Simulation summary

Compound  Space group  Case  Functional  Result  observed
Mo2PtReS8  P-6m2, hexagonal  -  DFT-LDA  density of electronic states g(E) within roughly 0.4 eV on either side of the Fermi level 0.487 states/eV per atom; maximum site-projected spin moment 0.000 Bohr magnetons  -
LaTi2CoIr  Cmcm  -  DFT-LDA  density of electronic states g(E) within roughly 0.4 eV on either side of the Fermi level 0.900 states/eV per atom  -
V3Ta2HfN6  P-6m2, hexagonal  -  GGA-PBEsol  density of electronic states g(E) within roughly 0.4 eV on either side of the Fermi level 0.373 states/eV per atom; G_Hill 191.9 GPa; modulus of elasticity (Hill average) 482.3 GPa; C11 608.4 GPa; C12 189.9 GPa; C13 175.1 GPa  -
tetragonal manganese mononitride  -  +1.6% (001) biaxial strain  DFT-LDA  density of electronic states g(E) within roughly 0.4 eV on either side of the Fermi level 0.565 states/eV per atom; maximum site-projected spin moment 3.009 Bohr magnetons  unstrained MnN (theta-MnN, tetragonally distorted NaCl type, I4/mmm): ordered moment 3.3 μB (for Mn, 300 K, neutron powder diffraction)